Compound	Space group	System	Theory	Remark	V/N [Å³/atom]	experimental value
NiSi2	#225	-	PBE	-	13.5	volume 13.17 Å³/atom (diffraction)
Zn3Sb2	#224	-	PBE	-	26.1	-
body-centered cubic Mo	-	-	r2SCAN	-	15.6	volume 15.58 Å³/atom (diffraction)
Ba2LaCu2TlO7	#25	-	MACE-MPA-0 (machine-learned potential)	-	15.4	-
alpha-MoB	-	-	PBEsol	-	10.2	volume 10.23 Å³/atom (diffraction)
ordered Si0.5Ge0.25Sn0.25	#160	-3% biaxial strain in the (10-10) plane	PBE	-	23.8	-
ordered Hf0.5Zr0.5SiO4	#35	-	MACE-MPA-0+D3(BJ) (machine-learned potential)	-	10.1	-
ordered Hf0.2Zr0.8N	#12	-	r2SCAN	-	12.0	-
LaScGa2O6	#121	-	SevenNet-l3i5 (machine-learned potential)	-	11.3	-
Zr2TiGeO8	#8	+2% biaxial strain in the (100) plane	PBEsol	-	13.4	-
Cd2HgSe3	#156	-	PET-OMAD-S (machine-learned potential)	-	28.4	-
MoSiC2	#156	+1.5% uniaxial strain along [0001]	r2SCAN	-	11.7	-
Ru6GeSn	R-3m	-	LDA	doubtful	14.2	-
TiSi3O8	#65	-	PBE+U	-	8.8	-
ZrFe6Ge6	#191	-	PET-OMat-S (machine-learned potential)	-	13.8	volume 13.59 Å³/atom (diffraction)
ordered Ta0.6Nb0.4C	#166	+1% biaxial strain in the (0001) plane	r2SCAN	-	11.4	-